Q: What does HSE06 give for Ba3 Se7 Th1 (Imm2)?
A: The a is 5.837 Å, the length of lattice vector b is 12.537 Å and the c is 9.582 Å.

As measured, K1 S4 Si1 Yb1 (P21) has a = 6.316, b = 6.557, c = 8.571 Å (single crystal, 298 K, single-crystal X-ray diffraction, on the paper's own axes).
Q: What does HSE06 give for K1 S4 Si1 Yb1 (P21)?
A: The a is 6.373 Å, the length of lattice vector b is 6.591 Å, the c is 8.639 Å and the β is 107.08 deg.

When ZrGeO4 (I41/a) is measured, a = 4.87, c = 10.57 Å (scheelite type).
Task: estimate the r²SCAN result for scheelite-type ZrGeO4.
Answer: a 4.872 Å and c 10.595 Å

Task: estimate the vdW-DF3-opt2 result for B3 Ba6 S12 Sb1 (P21/c).
Answer: a 12.834 Å, length of lattice vector b 21.002 Å, c 8.321 Å and β 101.45 deg

Q: What does PBE give for Mo2 S3 (P21/m)?
A: The a is 6.166 Å, the length of lattice vector b is 3.202 Å and the c is 8.678 Å.

Q: What does vdW-DF-cx give for La1 Rh1 (Cmcm)?
A: The a is 3.930 Å, the length of lattice vector b is 11.141 Å and the c is 4.154 Å.

As measured, C8 Rb1 (Fddd) has a = 4.926, b = 8.532, c = 22.471 Å (X-ray diffraction, on the paper's own axes).
Task: estimate the HSE06 result for C8 Rb1 (Fddd).
Answer: a 4.945 Å, length of lattice vector b 8.565 Å and c 22.543 Å

When Se4 Sn2 Sr1 (Fdd2) is measured, a = 21.892, b = 21.893, c = 13.547 Å (293 K, diffraction, on the paper's own axes).
Task: estimate the HSE06 result for Se4 Sn2 Sr1 (Fdd2) (remark: it relaxed far from the starting structure).
Answer: a 21.399 Å, length of lattice vector b 21.271 Å and c 15.488 Å